Formula & Space group & Case & Method & Result & observed \\
\hline
BaCa2S3 & P-3m1 & - & PET-OMat-S (machine-learned potential) & volume per atom 27 A^3/atom & - \\
Mn3Sn & I4/mmm & +3.6% biaxial strain in the (001) plane & MS2 & density of states within about 0.2 eV of the Fermi energy 0.525 states/eV per atom; mean carrier speed at the Fermi energy 3.233 10⁵ m/s; spin polarisation near the Fermi level -63.59 %; maximum site-projected spin moment 3.515 μ_B & unstrained Mn3Sn (P63/mmc): ordered moment = 2.54 μB (single crystal, for Mn, single-crystal neutron diffraction at 300 K) \\